Calculated properties

Crystal & Space group & Case & Method & Remark & Result & measured \\
\hline
PbSrPBr & R3m, no. 160 & uniaxial [1-100] strain of +1% & rev-vdW-DF2 & - & volume per atom 31.0 Å³/atom & - \\
niobium selenide Nb2Se3 & P2_1/m, no. 11 & (100) biaxial strain, ε∥ = +3.6%, ε⊥ = 0 & TM & - & density of states within about 0.2 eV of the Fermi energy 0.558 states/eV per atom & - \\
sodium hexafluoroiridate(IV) & P-31m, no. 162 & - & MS-B86bl & - & magnetic moment per atom 0.11 μ_B/atom & - \\
Fe5Si2Ge & I4/mmm, no. 139 & - & DFT-PBEsol & - & enthalpy of formation -0.35 eV atom⁻¹ & - \\
EuSe2 & P4/nmm & - & OFR2 & - & density of states within about 0.2 eV of the Fermi energy 1.475 states/eV per atom; spin polarization around the Fermi energy 88.84 %; maximum site-projected spin moment 6.131 μ_B & - \\
Au-Mn compound Au7Mn2 & P-31m, no. 162 & - & TM & not the ground state & density of states within about 0.2 eV of the Fermi energy 0.416 states/eV per atom; spin polarization around the Fermi energy -32.75 %; maximum site-projected spin moment 4.004 μ_B & - \\
ordered Sn0.25Si0.75O2 & C2, no. 5 & +3% isotropic strain within the (001) plane & MACE-MPA-0+D3(BJ) (machine-learned potential) & - & volume per atom 16.0 Å³/atom & - \\
vanadium tungsten aluminum carbide VW2AlC2 & P6_3/mmc, no. 194 & - & PET-OMat-S (machine-learned potential) & - & lowest optical-branch frequency at the BZ center (negative for an imaginary mode) 45.30 cm^-1 & - \\
ordered Sn0.1Si0.4Ge0.5 & Imm2, no. 44 & - & DFT (r2SCAN) & - & longest Sn bond length in the first coordination shell 2.552 Å & - \\
Sc-Co-Ga compound Sc5CoGa4 & P4/mmm, no. 123 & -2% isotropic strain within the (001) plane & PBEsol+SOC & - & magnetic moment per atom 0.06 μ_B/atom & - \\
BaSrNH & P63mc & - & DFT-PBEsol & - & volume per atom 21.5 Å³/atom & - \\
AlYCu2 & Fm-3m & on the lattice of AlYAg2 & hybrid DFT (HSE06) & - & density of states within about 0.2 eV of the Fermi energy 0.320 states/eV per atom; average band velocity magnitude at EF 7.690 10⁵ m/s & - \\
C12H12Br4CuN2 & P-1, no. 2 & external pressure of 2 GPa & r2SCAN+D3(BJ) & - & cell parameter a 6.357 Å; lattice parameter b 7.410 Å; c 8.068 Å; density 2.772 g/cc; mean nearest-neighbour (NN) spacing 1.308 Å; minimum distance from Cu to its nearest neighbors 2.397 Å & C12H12Br4CuN2 (P-1): a = 6.244, b = 7.459, c = 9.59 Å (single crystal, 120 K, single-crystal X-ray diffraction, on the paper's own axes) \\
Ru2Co3Ga & Cmmm & - & vdW-DF-cx & - & density of states within about 0.2 eV of the Fermi energy 1.080 states/eV per atom; spin polarization around the Fermi energy 1.24 %; maximum site-projected spin moment 0.794 μ_B & - \\
barium magnesium oxide BaMgO2 & P4/mmm, no. 123 & - & MACE-MPA-0 (machine-learned potential) & - & B0 89 GPa & - \\
Mn2IrAl2B2 & Cmmm & - & SevenNet-0 (machine-learned potential) & doubtful: it relaxed to a cell whose proportions differ from the given one's by over 8%; without LO-TO splitting & highest-frequency Γ mode without LO–TO splitting 707 cm^-1 & - \\